Simulation summary

VCuBr2F in P2/m, external pressure of 2.5 GPa by PET-OMat-S (machine-learned potential) → volume 20.3 Å³/atom
HfGe2SiO8 in Pmmm, external pressure of 7.5 GPa by r2SCAN → volume 9.6 Å³/atom
cubic potassium bismuthide by LDA → volume 35.8 Å³/atom; vs experiment: K3Bi (P63/mmc): volume 45.17 Å³/atom (diffraction)
ferroelectric orthorhombic zirconia by SevenNet-0 (machine-learned potential) → volume 11.8 Å³/atom; vs experiment: volume 11.28 Å³/atom (diffraction)
AgNi2In in F-43m by PBEsol → volume 14.3 Å³/atom
B2 CoFe in Pm-3m, external pressure of 4.5 GPa by SevenNet-0 (machine-learned potential) → volume 10.1 Å³/atom; vs experiment: CoFe (Pm-3m) at ambient pressure: volume 11.66 Å³/atom (diffraction)
AuC6 in P6/mmm, at 6 GPa by GFN1-xTB (tight binding) (remark: doubtful: it relaxed to a cell whose proportions differ from the given one's by over 8%) → volume 11.6 Å³/atom
BaPbZr2O6 in I4mm, biaxially strained by -0.8% in the (001) plane by PBEsol → volume 14.4 Å³/atom
zinc-blende GaAs in F-43m, -2% biaxial strain in the (110) plane by PBE+D3 → volume 23.1 Å³/atom; vs experiment: unstrained GaAs (F-43m): volume 22.59 Å³/atom (diffraction)
HfZr2SiO8 in Cm by WC → volume 12.8 Å³/atom
NaTiV2O6 in Cm by SevenNet-l3i5 (machine-learned potential) → volume 12.9 Å³/atom
ScB4Al3N8 in Pm by r2SCAN → volume 8.7 Å³/atom